Computed values

| Crystal | Symmetry | System | Functional | Remark | Result | experiment |
|---|---|---|---|---|---|---|
| MoSiC2 | P3m1, #156 | - | r²SCAN | - | density of states within about 0.4 eV of the Fermi energy 0.399 states/eV per atom | - |
| Th3FePt2Pb3 | P-6, #174 | - | GGA-PBEsol | - | density of states within about 0.4 eV of the Fermi energy 0.668 states/eV per atom; E_mix (ref. ThPtPb and ThFePb, both P-62m) -2.734 meV per atom | - |
| antifluorite lithium sulfide | - | - | PET-OMAD-S (machine-learned potential) | - | volume per atom 15 Å^3/atom | volume 15.62 Å³/atom (diffraction) |
| NaLiTaNbS6 | R3, #146 | - | GGA-PBEsol | - | volume per atom 20 Å^3/atom | - |
| aluminum antimonide (AlSb) | P3m1, #156 | H_i^0, biaxial ε∥ = +2.25% on (0001), 36 atoms/cell | DFT-LDA | - | theoretical width of the largest electronic gap close to EF 0.513 eV; theoretical energy of the lowest unoccupied state relative to the highest occupied state 0.000 eV | undoped AlSb (F-43m): band gap 1.62 eV (300 K) |
| ordered Sn0.25Si0.75 | R3m, #160 | - | DFT-LDA | doubtful: it includes the strain energy of another functional's geometry | ΔEf 0.1 eV per atom | - |
| Li3Ag2F5 | Immm, #71 | - | GGA-PBE | - | ΔEf -2.1 eV per atom | - |
| ordered SnSe1.5S0.5 | - | Ga_Sn (next to 6 Se) in a sheet, 1/12 substitution | HSE | doubtful | theoretical width of the largest electronic gap close to EF 1.124 eV; net spin magnetisation per cell 1 Bohr magnetons | - |
| GeCr2SiSe6 | - | sheet | GGA-PBE | - | a-axis length 6.321 Å; out-of-plane distance between the outermost atoms 3.254 Å | - |
| In3Al6CN8 | P1, #1 | distant dopant pair | GGA-PBEsol | doubtful: the reference from which the result counts may be unsound | energy of the pair relative to the two isolated defects -0.113 eV | - |
| IrCuAl4 | I422, #97 | Ga_Al, 1/16 substitution | r²SCAN | - | a-axis length 6.027 Å; cell length c 4.963 Å; ⟨d⟩ from the doped site to its 15 NNs 2.960 Å; relative change in mean atomic volume 0.133 % | - |
| ordered Sn0.375Si0.125Ge0.5 | P-43m, #215 | - | MACE-MPA-0 (machine-learned potential) | - | volume per atom 27 Å^3/atom | - |
| (11-20) FeCo2 surface | P-6m2, #187 | d_slab = 6.1 Å | r²SCAN | - | electron work function 4.3 eV | - |
| W4Se7Te | P3m1 | - | r2SCAN+rVV10 | - | a-axis length 3.333 Å; cell length c 26.61 Å | - |
| (1 0 0) SrPdCdGa2 surface | P4/nmm, #129 | d_slab = 6.6 Å | GGA-PBE | - | electron work function 3.5 eV | - |
| (1 1 0) half-Heusler TaFeSb surface | F-43m, #216 | d_slab = 14.7 Å | r²SCAN | doubtful | ⟨dNN⟩ 2.502 Å; slab thickness between the outermost nuclei 12.92 Å; shortest interatomic distance 2.398 Å | - |
| wurtzite boron phosphide | P6_3mc, #186 | P_B^0, phosphorus-rich, 36 atoms/cell | GGA-PBE | - | defect formation energy 3.0 eV | - |
| (1 0 0) Sc2InN3 surface | C2/m, #12 | d_slab = 13.6 Å | GGA-PBE | doubtful: it includes the strain energy of another functional's geometry | surface energy per unit area 0.9 J/m² | - |
| corundum-type Ti2O3 | R-3c | (0001) surface, 6.9 Å film | CHGNet 0.3.0 (machine-learned potential) | - | surface energy per unit area 0.8 J/m² | - |
| SnGe9 | Cm | - | GGA-PBEsol | - | a-axis length 7.062 Å; b lattice parameter 4.078 Å; cell length c 16.84 Å | - |
| (1 0 0) Ni2GaSb surface | Pmn2_1, #31 | d_slab = 7.3 Å | PET-OMat-S (machine-learned potential) | - | surface energy per unit area 1.0 J/m² | - |
| (11-20) Ge3C surface | R3m, #160 | d_slab = 7.3 Å | GGA-PBE | - | EA 4.2 eV | - |
| fluorite-type PtAl2 | Fm-3m | neutral Al vacancy, 48-atom cell, Al-rich | rev-vdW-DF2 | doubtful: it includes the strain energy of another functional's geometry | defect formation energy 2.4 eV | - |
| NbSi3C4 | R3m | - | GFN1-xTB (tight binding) | doubtful: the average over energy may be far from the value at the Fermi level itself, and can even change the other way | density of states within about 0.4 eV of the Fermi energy 0.456 states/eV per atom | - |
| Na3In2CoO6 | C2/m, #12 | - | HSE | - | theoretical band gap 4.1 eV | - |
| (0 0 1) MnP-type platinum monogermanide surface | Pnma, #62 | d_slab = 6.1 Å | GGA-PBE | - | density of states within about 0.2 eV of the Fermi energy 0.448 states/eV per atom | - |
| LaNi2Ge2 | I4/mmm, #139 | - | GGA-PBEsol | - | density of states within about 0.2 eV of the Fermi energy 0.792 states/eV per atom | - |
| ordered Sn0.4Ge0.2Si0.4 | Imm2, #44 | As_Si (site 3 of 4), dopant: As, 25% | GGA-PBEsol | - | density of states within about 0.4 eV of the Fermi energy 0.188 states/eV per atom | - |
| Na2MnCl4 | Pbam, #55 | Cu_i^0, 28-atom simulation cell | GGA-PBEsol | - | greatest distance moved by any host atom 0.534 Å | - |
| (0 1 0) Al2InGa3Sb6 surface | Cm, #8 | d_slab = 6.6 Å | GGA-PBEsol | doubtful | electron work function 4.7 eV | - |
| (11-20) CoRu surface | R-3m, #166 | d_slab = 5.2 Å | GGA-PBEsol | - | surface energy per unit area 3.0 J/m² | - |
| Li4SeS3 | P3m1 | - | PBE0@PBE | - | theoretical band gap 2.4 eV | - |